Computed values

- half-Heusler TaFeSb: PBE cell parameter a 5.953 Å, ρ 11.29 g/cm3, average nearest-neighbour interatomic distance 2.578 Å, shortest Ta nearest-neighbour distance 2.578 Å, longest Ta bond length in the first coordination shell 2.578 Å [expt.: a = 5.938 Å (cubic half-Heusler, ceramic, powder XRD)]
- Au4GaPb (R3, #146), at 3 GPa: PBEsol cell parameter a 5.407 Å, c 13.44 Å, ρ 15.59 g/cm3, average nearest-neighbour interatomic distance 2.769 Å, shortest Ga nearest-neighbour distance 2.734 Å, longest Ga bond length in the first coordination shell 2.734 Å
- Hf3Zr (Pmm2, #25), +1.2% biaxial strain in the (010) plane: PBEsol cell parameter a 3.207 Å, lattice parameter b 4.980 Å, c 5.548 Å, ρ 11.74 g/cm3, average nearest-neighbour interatomic distance 3.100 Å, shortest Hf nearest-neighbour distance 3.097 Å
- Sc3InN4 (R-3m, #166): PBEsol cell parameter a 3.207 Å, c 31.10 Å, ρ 5.499 g/cm3, average nearest-neighbour interatomic distance 2.246 Å, shortest Sc nearest-neighbour distance 2.226 Å, longest Sc bond length in the first coordination shell 2.256 Å
- ScNi2VO6 (P21/m): PBE+U cell parameter a 5.166 Å, lattice parameter b 7.560 Å, c 5.317 Å, conventional unit cell angle β 91.20 degrees
- NbW3S8 (Pmm2): PBE+D3(BJ) cell parameter a 3.191 Å, lattice parameter b 11.98 Å, c 5.533 Å, ρ 7.074 g/cm3, average nearest-neighbour interatomic distance 2.413 Å, shortest Nb nearest-neighbour distance 2.436 Å
- HfSeS (P-3m1, #164): PBE+D3(BJ) cell parameter a 3.656 Å, c 23.67 Å, ρ 7.016 g/cm3, average nearest-neighbour interatomic distance 2.601 Å, shortest S nearest-neighbour distance 2.548 Å, longest S bond length in the first coordination shell 2.549 Å
- W2SSe3, sheet: r2SCAN cell parameter a 3.282 Å, lattice parameter b 5.680 Å, average nearest-neighbour interatomic distance 2.472 Å, thickness d from the bottommost to the topmost atom 3.378 Å
- MgZnO2 (P3m1, #156): PBEsol cell parameter a 3.267 Å, c 5.129 Å, ρ 4.261 g/cm3, average nearest-neighbour interatomic distance 1.973 Å
- Al3NPSb (P3m1), -1.5% uniaxial strain along [11-20]: PBEsol cell parameter a 3.673 Å, c 9.737 Å, ρ 3.651 g/cm3, average nearest-neighbour interatomic distance 2.171 Å, shortest Al nearest-neighbour distance 1.863 Å, longest Al bond length in the first coordination shell 2.378 Å
- OsPAs (Pmn2_1, #31), at 4 GPa: PBE cell parameter a 2.969 Å, lattice parameter b 5.283 Å, c 6.058 Å, ρ 10.35 g/cm3, average nearest-neighbour interatomic distance 2.346 Å, shortest Os nearest-neighbour distance 2.332 Å
- MgCd2SnO4 (Amm2, #38), +1% uniaxial strain along [010]: r²SCAN+D3(BJ) cell parameter a 3.708 Å, lattice parameter b 6.962 Å, c 9.231 Å, ρ 6.019 g/cm3, average nearest-neighbour interatomic distance 2.048 Å, shortest Mg nearest-neighbour distance 1.947 Å
- Pd2Ni2SiGe3 (Pm, #6), -1% biaxial strain in the (001) plane: PBE cell parameter a 5.585 Å, lattice parameter b 3.437 Å, c 6.118 Å, ρ 8.148 g/cm3, average nearest-neighbour interatomic distance 2.390 Å, shortest Ni nearest-neighbour distance 2.279 Å
- Nb8C3N5 (Amm2), +2.25% uniaxial strain along [010]: PBEsol cell parameter a 2.959 Å, lattice parameter b 11.64 Å, c 10.24 Å, ρ 8.000 g/cm3, average nearest-neighbour interatomic distance 2.235 Å, shortest Nb nearest-neighbour distance 2.231 Å
- B1 indium nitride: PBE cell parameter a 4.711 Å, ρ 8.186 g/cm3, average nearest-neighbour interatomic distance 2.355 Å [expt.: InN (wurtzite, P63mc): density 6810 kg/m³ (300 K)]
- ScInGa2O6 (P-3m1, #164): PBEsol cell parameter a 3.311 Å, c 11.88 Å, ρ 5.816 g/cm3, average nearest-neighbour interatomic distance 1.980 Å, shortest In nearest-neighbour distance 2.188 Å, longest In bond length in the first coordination shell 2.188 Å
- InAlN2 (Cm), +1.5% uniaxial strain along [100]: LDA cell parameter a 12.20 Å, lattice parameter b 3.266 Å, c 5.718 Å, ρ 5.624 g/cm3, average nearest-neighbour interatomic distance 1.947 Å, shortest In nearest-neighbour distance 2.082 Å
- Sn4SiGe3 (Cm, #8), +1.5% biaxial strain in the (001) plane: PBEsol cell parameter a 16.18 Å, lattice parameter b 4.341 Å, c 7.392 Å, ρ 5.235 g/cm3, average nearest-neighbour interatomic distance 2.571 Å, shortest Si nearest-neighbour distance 2.480 Å
- Sm4CoPd4As5 (Cmcm, #63): PBE cell parameter a 4.298 Å, lattice parameter b 33.27 Å, c 7.820 Å
- Zn2GeSiN4 (Pc), -1.5% biaxial strain in the (010) plane: PBEsol cell parameter a 5.033 Å, lattice parameter b 5.397 Å, c 7.999 Å, ρ 5.644 g/cm3, average nearest-neighbour interatomic distance 1.820 Å, shortest Zn nearest-neighbour distance 1.991 Å
- Ga3Al2N5 (I-4m2, #119), +0.5% uniaxial strain along [001]: PBE cell parameter a 3.172 Å, c 22.51 Å, ρ 4.884 g/cm3, average nearest-neighbour interatomic distance 1.938 Å, shortest N nearest-neighbour distance 1.911 Å, longest N bond length in the first coordination shell 1.970 Å
- GeSi4C5 (I-4m2), +0.8% biaxial strain in the (001) plane: PBE cell parameter a 3.153 Å, c 21.98 Å, ρ 3.723 g/cm3, average nearest-neighbour interatomic distance 1.914 Å, shortest Ge nearest-neighbour distance 1.976 Å, longest Ge bond length in the first coordination shell 1.976 Å
- YInF6 (P4/mmm), +0.75% biaxial strain in the (110) plane: r2SCAN cell parameter a 4.256 Å, c 8.533 Å, ρ 3.413 g/cm3, average nearest-neighbour interatomic distance 2.105 Å, shortest In nearest-neighbour distance 2.066 Å, longest In bond length in the first coordination shell 2.128 Å
- Cu2V2O7 (C2/m): PBE cell parameter a 8.698 Å, lattice parameter b 8.325 Å, c 5.416 Å, ρ 3.295 g/cm3, average nearest-neighbour interatomic distance 1.750 Å, conventional unit cell angle β 118.8 degrees [expt.: Cu2V2O7 (β (ziesite), C2/c): density 3.869 g/cm³ (calculated from X-ray cell)]
- InBN2 (Cm): r2SCAN cell parameter a 12.98 Å, lattice parameter b 2.777 Å, c 5.312 Å, ρ 5.619 g/cm3, average nearest-neighbour interatomic distance 1.650 Å, conventional unit cell angle β 108.4 degrees
- CoAgAlAs (Pm, #6): PBE cell parameter a 6.628 Å, lattice parameter b 2.990 Å, c 6.642 Å, ρ 7.137 g/cm3, average nearest-neighbour interatomic distance 2.448 Å, conventional unit cell angle β 108.2 degrees
- Al2B2SbP3 (Fmm2): PBEsol cell parameter a 7.097 Å, lattice parameter b 7.254 Å, c 10.74 Å, ρ 3.486 g/cm3, average nearest-neighbour interatomic distance 2.142 Å
- VMoN2 (P-3m1), +3% biaxial strain in the (0001) plane: PBEsol cell parameter a 2.863 Å, c 5.366 Å, ρ 7.623 g/cm3, average nearest-neighbour interatomic distance 2.105 Å, shortest V nearest-neighbour distance 2.081 Å, longest V bond length in the first coordination shell 2.081 Å
- FeNiSn2 (P6/mmm, #191), at 3 GPa: PBEsol cell parameter a 5.182 Å, c 8.549 Å, ρ 8.819 g/cm3, average nearest-neighbour interatomic distance 2.590 Å, shortest Sn nearest-neighbour distance 2.589 Å, longest Sn bond length in the first coordination shell 2.628 Å
- NiCu3 (R-3m, #166): PBEsol cell parameter a 2.495 Å, c 24.58 Å, ρ 9.373 g/cm3, average nearest-neighbour interatomic distance 2.485 Å, shortest Ni nearest-neighbour distance 2.481 Å, longest Ni bond length in the first coordination shell 2.495 Å
- BST50 (Imm2, #44), +2.4% uniaxial strain along [100]: PBEsol cell parameter a 5.723 Å, lattice parameter b 7.789 Å, c 5.611 Å, ρ 5.532 g/cm3, average nearest-neighbour interatomic distance 2.047 Å, shortest Ti nearest-neighbour distance 1.870 Å
- Bi2Cr2Fe2O9 (P2_1/c, #14): PBE+U cell parameter a 6.098 Å, lattice parameter b 8.523 Å, c 8.080 Å, conventional unit cell angle β 90.10 degrees